Calculated properties

| Crystal | Space group | System | Functional | Remark | Result | lab value |
|---|---|---|---|---|---|---|
| Pd₅GaP | P4/mmm, no. 123 | - | Meep, on r²SCAN | - | ER of the wire-grid polarizer (WGP) at 193 nm 22.1 dB; optical transmission through the wire-grid polarizer (WGP) at 193 nm 27 % | - |
| LaZrIr | P4/nmm, no. 129 | - | r²SCAN+D4 | - | net magnetic moment μ 0.0 μB per atom | - |
| InSiSe3 | P-31m | - | strained cells' stresses (r²SCAN+rVV10) | - | P-wave modulus M as provided to AMSET 58 GPa | - |
| ScInSe₂ | R3̄m, no. 166 | temperature: 600, bands: hse06, doping: 19 | Boltzmann transport at a constant relaxation time (r²SCAN's bands fitted to HSE06's, with spin-orbit coupling) | - | CRTA Seebeck coefficient α at 600 K for 10¹⁹ cm⁻³ electron doping -443 μV K⁻¹; electron conductivity effective mass at 600 K and a carrier concentration of 10¹⁹ cm⁻³ 0.73 m_e; Nv*K* (n-type, 10¹⁹ cm⁻³, 600 K) 3.5; n-type PF_max (600 K, τ = 10 fs) 45.2 μW/(cm K²); doping-optimised n-type power factor along the most favourable axis at 600 K for a 10 fs scattering time 64.5 μW/(cm K²); n-type power factor anisotropy at 600 K (best-axis peak over worst-axis value at the same doping) 6.0 | - |
| CaPtCd₂ | Pnma, no. 62 | - | r2SCAN | - | r.m.s. velocity on the Fermi surface 5.26 10⁵ m/s; plasma frequency along the a axis 3.57 eV; b-axis plasma frequency 4.39 eV; ħω_p,c 3.64 eV | - |
| Ba₂OTe(111) | P4/nmm, no. 129 | - | r2SCAN | perhaps lowered by a distortion | surface energy 0.3 J/m^2 | - |
| rock-salt BaTe | Fm3̄m, no. 225 | - | HSE06 | - | κph at 300 K along the most thermally conductive direction, from the BTE at the HSE06 level 7.38 W/mK | - |
| CaB₂O₄ | Pbcn, no. 60 | non-spin-polarized | HSE06 | - | mean atomic volume 11 Å³/atom | CaB2O4 (Pbcn): volume = 10.98 Å³/atom (diffraction) |
| Zn₂TaN₃ | Cmc2₁, no. 36 | - | r2SCAN | - | high-frequency dielectric constant ε∞ 6.37 | - |
| perovskite SrHfS3 | Pnma | - | HSE06 | - | calculated smallest direct gap 2.32 eV | - |
| Ca₂LaRuO₆ | Pc, no. 7 | - | HSE06 | without scattering by spins | lattice thermal conductivity κa at 300 K (Boltzmann transport, HSE06 hybrid functional) 1.98 W/mK; HSE06-BTE κl ∥ b at 300 K 1.98 W/mK; lattice thermal conductivity along the c axis at 300 K (BTE, HSE06) 2.04 W/mK; HSE06-BTE average κ_lat at 300 K with no isotope scattering 1.99 W/mK; κph at 300 K along the most thermally conductive direction, from the BTE at the HSE06 level 2.04 W/mK | - |
| ZnTiV(PO₄)₃ | R3c, no. 161 | - | r²SCAN+U | - | phonon mean free path at 50% cumulative lattice thermal conductivity at 300 K (BTE, r2SCAN+U) 8.7 nm; r2SCAN+U BTE 4ph share of heat-carrying phonon scattering at T = 300 K 18.8 % | - |
| Y₄PtTe | Pnma, no. 62 | - | r2SCAN | - | elastic shear modulus 32 GPa; Young's modulus E 82 GPa | - |
| rhombohedral Bi2Te3 | R-3m | - | HSE06 | - | calculated smallest direct gap 0.85 eV | smallest direct gap = 0.18 eV |
| Y6P5 | C2/m | - | r2SCAN | - | ΔEf -1.7 eV per atom | - |
| Cu₂CdSiTe₂Se₂ | Fmm2, no. 42 | - | HSE06 | - | calculated VBM–CBM gap 1.2 eV | - |
| ZnSiAsP | I2₁2₁2₁, no. 24 | - | HSEsol | - | high-frequency dielectric constant ε∞ 9.62; lowest Γ-point optical vibrational wavenumber 91 cm⁻¹; wavenumber of the highest vibrational mode at the Brillouin zone center with TO–LO splitting 501 cm⁻¹ | - |
| ZnGa₂GeN₄ | I4̄2m, no. 121 | - | DD-r²SCANH with spin-orbit coupling | - | DD-r²SCANH direct–fundamental gap difference Eg,dir − Eg 0.00 eV | - |
| antifluorite K2O | Fm-3m | (111) surface | r2SCAN | - | surface energy 0.2 J/m^2 | - |
| NiNb₂O₄(SeO₃)₂ | P1̄, no. 2 | - | r²SCAN+U | - | bulk modulus K 66 GPa | - |
| Ni2In-type CaF₂ | - | - | r²SCAN, of the electrons alone, at long wavelengths | - | n_max − n_min 0.058; real part of the refractive index 1.559 | CaF2 (Fm-3m): size of the birefringence = 0.0025 (evaporated film, from columnar microstructure, optic axis normal to film), refractive index = 1.43 (typical value) |
| CaZnTeS | P3m1 | - | r2SCAN | - | ΔEf -1.4 eV per atom | - |
| Cd₂ZnTe₂Se | Cmc2₁, no. 36 | - | r²SCAN+rVV10 | - | ΔEf -0.6 eV per atom | - |
| clinopyroxene CaCoSi₂O₆ | - | - | r²SCAN+U | - | ΔEf -2.9 eV per atom | - |